Crystal & Symmetry & Theory & Remark & Formation energy [eV/atom] & expt. \\
\hline
ordered Sc0.5Al0.5N & P4/mmm & PBEsol & - & -1.57 & - \\
β-Nb2N & P-31m & PBEsol & doubtful & -1.10 & formation enthalpy -255.6 kJ/mol (298.15 K, combustion bomb calorimetry) \\
KAgH2O2 & Pm & PBE & - & -0.89 & - \\
BaCaNb2O6 & Amm2 & PBEsol & - & -2.92 & - \\
SnSeO5 & Pnma & PBE & - & -0.81 & - \\
Ta2S5 & I4/mmm & PET-MAD-S 1.6 (machine-learned potential) & - & -0.62 & - \\
InScO3 & R3c & MACE-MPA-0+D3(BJ) (machine-learned potential) & - & -2.76 & - \\
VRuO3 & R32 & PBEsol & - & -1.63 & - \\
PbRuP2 & R3m & PBE & doubtful: it includes the strain energy of another functional's geometry & 0.09 & - \\
Mg2HgS2Se & P3m1 & MACE-MPA-0 (machine-learned potential) & - & -0.96 & - \\
BaAu2Se2 & I4/mmm & PBE+D3 & - & -0.67 & - \\
AuScF4 & Cmmm & PET-MAD-S 1.6+D3(BJ) (machine-learned potential) & - & -2.87 & - \\
AgCuPt & P3m1 & PET-OMat-S (machine-learned potential) & - & -0.05 & - \\
Li6NSb & P-6m2 & PBEsol & - & -0.32 & - \\
HfSi4C5 & I-4 & SevenNet-l3i5 (machine-learned potential) & - & -0.23 & - \\
CoVO4 & Cmmm & PBE & - & -1.69 & - \\
La3Co2 & R-3 & PET-OMat-S (machine-learned potential) & - & -0.08 & - \\
silicon carbide (SiC) & P3m1 & LDA & - & 0.49 & SiC (phase not stated): formation enthalpy -65.29 kJ/mol (298.15 K) \\
Ca3PI3 & Pm-3m & PBE & - & -1.49 & - \\
In2Ge2O5 & P-3m1 & LDA & - & -1.24 & - \\
GeSi11 & P3m1 & PBEsol & - & 0.01 & - \\
β-iron(III) phosphate & - & revTPSS & not the ground state; doubtful: it includes the strain energy of another functional's geometry & -1.76 & FePO4 (phase not stated): formation enthalpy -1297 kJ/mol \\
LiAuS & Fddd & r2SCAN & - & -0.84 & - \\
Pb2HfZrO6 & P4/mmm & r2SCAN & doubtful: it includes the strain energy of another functional's geometry & -2.79 & - \\
LiCd2Al2 & P4/nmm & PBEsol & - & 0.09 & - \\
Cd5S3Se2 & I-4m2 & PBEsol & - & -0.61 & - \\
ZrMoN2 & P-6m2 & r2SCAN & - & -1.03 & - \\
TaNbTiSi6 & P2 & LDA & doubtful: it includes the strain energy of another functional's geometry & -0.64 & - \\
ordered W0.5Mo0.5Te2 & P21/m & r²SCAN+D3(BJ) & - & -0.20 & - \\
beryllium fluoride (BeF2) & Fm-3m & PET-MAD-S 1.6 (machine-learned potential) & - & -2.61 & BeF2 (P3121): formation enthalpy -1027 kJ/mol (298 K, Kubaschewski thermochemical tables) \\
HfMoN2 & P-3m1 & PBE & - & -0.86 & - \\
Hf3SnO8 & P-4m2 & PBE & - & -3.01 & - \\